First-principles data

According to DFT-LDA, stannite Cu2CdGeSe4 (I-42m) (-4.5% biaxial strain in the (100) plane) has a computed E_g of 0.0 eV. In the lab, unstrained Cu2CdGeSe4 (I-42m) shows a band gap of 1.29 eV (300 K).
At the GW (G0W0@HSE06) level, monoclinic O7 Sr1 Ti3 (P2_1/m) (uniaxial strain ∥ [100]: -1%) shows a computed E_g of 4.7 eV.
According to DD-RSH-CAM, tetragonal Br1 H4 In1 Na2 O4 (P4/nmm) has a computed E_g of 7.0 eV.
At the AM05 level, Ni5Sn (R32) (spins ferromagnetic) shows a computed E_g of 0.0 eV.
According to HSE06 hybrid DFT, orthorhombic Cd1 Pb1 Se4 Sn2 (Imma) has a computed E_g of 0.0 eV.
According to LAK, tetragonal F7 K3 Mg2 (I4/mmm) (-3% equibiaxial strain in (001)) has a computed E_g of 7.7 eV.
According to M11-L, oP10-FeB4 has a computed E_g of 0.0 eV. As measured, it has a band gap of 0 eV (a metal, no gap).
According to r2SCAN meta-GGA, α-MoB2 (P6/mmm) (+1.5% biaxial strain in the (11-20) plane) has a computed E_g of 0.0 eV. Experiment gives unstrained MoB2 (hexagonal, P6/mmm) a band gap of 0 eV (metallic, no gap).
At the HSE06 hybrid DFT level, monoclinic Ca1 O5 Te2 (C2/c) shows a computed E_g of 3.9 eV.
At the WC level, tetragonal Al4 Co5 Ni1 Ta2 (I4/mmm) shows a computed E_g of 0.0 eV.
At the r2SCAN meta-GGA level, rhombohedral Bi1 Lu1 O2 (R-3m) (ε = +1.5% along [0001], all other strain components zero) shows a computed E_g of 0.0 eV.
At the HSE06 hybrid DFT level, rhombohedral Ni1 O4 Sr3 (R-3c) shows a computed E_g of 3.5 eV.